First-principles data

Calculations on Ba2YTaO6 (space group I4/m) with HSE06 yield a theoretical band gap of 5.1 eV. In the lab, Ba2YTaO6 (Fm-3m) shows a band gap of 4.6 eV (powder, diffuse reflectance).
Calculations on HfSc5N4 (space group C2/m, #12) with r2SCAN yield a theoretical band gap of 0.0 eV.
With G0W0 with spin-orbit coupling, we obtain for Ga4SrSe7 (space group Pmn21, #31) a theoretical band gap of 3.2 eV.
With HSE06, we obtain for CsAgCl4 (space group C2/c) a theoretical band gap of 2.1 eV.
Calculations on BeGeAs2 (space group I-42d, #122) with HSE06 yield a theoretical band gap of 1.3 eV.
Calculations on Zn3K2Se4 (space group Ibam, #72) with DD-r²SCANH with spin-orbit coupling yield a theoretical band gap of 3.6 eV. In the lab, Zn3K2Se4 (P2/c) shows a band gap of 2.97 eV (powder, diffuse reflectance).
With HSE06, we obtain for ordered Mg0.5Cd0.5BeSe2 (space group I-42m, #121) a theoretical band gap of 3.2 eV.
Calculations on Be2ZnTe3 (space group Imm2, #44) with r2SCAN yield a theoretical band gap of 2.3 eV.
Calculations on ordered In0.5Ga0.5O (space group Ima2, #46) with DD-r²SCANH with spin-orbit coupling yield a theoretical band gap of 1.0 eV.
Calculations on K2NiF4-type ZrBa2O4 with HSE06 yield a theoretical band gap of 4.6 eV.
With HSE06, we obtain for Lu2O2(CN2) (space group P-3m1) a theoretical band gap of 5.2 eV.
Calculations on Pd2SeS (space group P-4m2) with r2SCAN yield a theoretical band gap of 0.0 eV.
With HSE06, we obtain for ordered InSb0.75P0.25 (space group Pmm2, #25) a theoretical band gap of 0.3 eV.
Calculations on TlTaTeO6 (space group P312) with HSE06 yield a theoretical band gap of 2.5 eV.
With HSE06, we obtain for TlIn5S6 (space group P21/m) a theoretical band gap of 1.6 eV.
With HSE06, we obtain for AlZn2NaS4 (space group I-42m, #121) a theoretical band gap of 3.6 eV.